Computed values

Crystal & Space group & Functional & Volume per atom [Å³/atom] & experiment \\
\hline
rock salt lead monoselenide & Fm$\bar{3}$m & GFN1-xTB (tight binding) & 26 & volume 28.67 Å³/atom (298 K, diffraction) \\
Ga1 In1 Sc2 Se6 & R3 & SevenNet-0 (machine-learned potential) & 25 & - \\